DFT results

| compound | space group | system | method | remark | highest Γ-point phonon frequency [cm⁻¹] | measured |
|---|---|---|---|---|---|---|
| Al3 In3 N1 P5 | P3m1 | uniaxial strain ε = +0.5% along [11̄00] | CHGNet 0.3.0 (machine-learned potential) | without LO-TO splitting | 345 | - |
| Lu6Al2O | Fm-3m | - | r2SCAN | without LO-TO splitting | 360 | - |
| SrBi2O4 | C2/m | +2% uniaxial strain along [001] | PET-MAD-S 1.6+D3(BJ) (machine-learned potential) | without LO-TO splitting | 678 | - |
| TiWN | Imma | - | PET-MAD-S 1.6 (machine-learned potential) | without LO-TO splitting | 609 | - |
| Mn6N | P-31m | - | HSE06 | without LO-TO splitting | 661 | - |
| YAgSSe | Cmm2 | - | PBEsol | without LO-TO splitting | 298 | - |
| Ag2 Br4 Pb1 | C2/m | +0.75% (010) biaxial strain | PBEsol | without LO-TO splitting | 162 | - |
| Cu1 In1 Pd1 Y1 | F4̄3m | constrained to the YPtPdIn lattice | PET-OMat-S (machine-learned potential) | without LO-TO splitting | 161 | - |
| rhombohedral perovskite KNbO₃ | - | +3% [112̄0]/[11̄00] shear strain | r2SCAN | without LO-TO splitting | 595 | unstrained KNbO3 (R3m): highest zone-centre phonon 600 cm⁻¹ (A1(TO) frequency) |
| C6 Pb1 Si5 | P4̄m2 | - | GFN1-xTB (tight binding) | without LO-TO splitting | 741 | - |
| Zr2N2Se | P63/mmc | - | PET-OMAD-S+D3(BJ) (machine-learned potential) | without LO-TO splitting | 626 | - |
| Al3 N1 P2 | P3m1 | - | PBEsol | without LO-TO splitting | 666 | - |
| hexagonal diamond Si | - | - | HSE06 | without LO-TO splitting | 523 | highest zone-centre phonon 516 cm⁻¹ (4-layer polytype, powder, Raman at room temperature) |
| C1 Ti1 Zr2 | P6̄m2 | - | PBEsol | without LO-TO splitting | 595 | - |
| Mo2STe3 | P-3m1 | -3% biaxial strain in the (0001) plane, other dimensions held | r2SCAN+rVV10 | without LO-TO splitting | 418 | - |
| Bi1 Mg4 N6 P1 | Cm | - | PET-OMat-S+D3(BJ) (machine-learned potential) | without LO-TO splitting | 903 | - |
| Ag2 Mg1 S4 Sn1 | P4̄2m | - | PBEsol | without LO-TO splitting | 338 | - |
| H2 I1 La1 | P3̄m1 | +1.8% [112̄0]/[0001] shear strain | rVV10 | without LO-TO splitting | 1021 | - |
| Zn5Al2S8 | I-4m2 | - | PBEsol | without LO-TO splitting | 480 | - |
| O2 Sr1 | Cmcm | uniaxial strain ε = +2.25% along [001] | r2SCAN | without LO-TO splitting | 893 | unstrained O2 Sr1 (I4/mmm): highest zone-centre phonon 865 cm⁻¹ (powder, Raman) |
| Mn1 Pb1 Pd2 | Fm3̄m | +2.4% (001) biaxial strain | PET-OMat-S (machine-learned potential) | without LO-TO splitting | 154 | - |
| Ag1 Ti1 Zr2 | P4/mmm | - | PET-MAD-S 1.6 (machine-learned potential) | doubtful: it relaxed to a cell whose proportions differ from the given one's by over 8%; without LO-TO splitting | 207 | - |
| As1 Ca2 Mg1 Sb1 | Cmc2₁ | at a pressure of 2 GPa | PBEsol | without LO-TO splitting | 295 | - |
| Ni1 Si3 Sr2 | Pmm2 | - | PBEsol | without LO-TO splitting | 430 | - |
| Cl3 F1 | Cmc2₁ | - | PET-OMAD-S+D3(BJ) (machine-learned potential) | without LO-TO splitting | 540 | - |
| B4 Fe1 W1 | Immm | - | HSE06 | doubtful; without LO-TO splitting | 969 | - |
| SrPdTe | F-43m | - | PET-OMat-S (machine-learned potential) | without LO-TO splitting | 136 | - |
| At2 Cl2 Cs2 Pb1 | I4/mmm | at a pressure of 1.5 GPa | PBEsol | without LO-TO splitting | 174 | - |
| Cu1 Pt3 Ti4 | Pmmm | - | PBEsol | without LO-TO splitting | 298 | - |
| NaCl-type BaTe | - | +3% (110) biaxial strain | PBEsol | without LO-TO splitting | 96 | - |
| Ca2 O5 Sc2 | C2/m | - | r2SCAN | without LO-TO splitting | 591 | - |
| Hf2 S1 Se5 Zr1 | P3m1 | uniaxial strain ε = -1% along [112̄0] | r2SCAN+rVV10 | without LO-TO splitting | 322 | - |